Formula & Space group & System & Theory & Result & experiment \\
\hline
bcc Rb & - & +1% uniaxial strain along [001] & PBEsol & density of electronic states g(E) within roughly 0.2 eV on either side of the Fermi level 0.888 states/eV per atom; Fermi velocity averaged over the Fermi surface 7.295 10⁵ m/s; elastic strain energy -0.037 meV/atom; tension-positive uniaxial stress -0.017 GPa & - \\
wurtzite CdTe & P63mc, No. 186 & +0.5% biaxial strain in the (0001) plane & Stillinger-Weber (force field) & volume 34.2 Å³ per atom & unstrained CdTe (F-43m): volume = 34.01 Å³/atom (diffraction) \\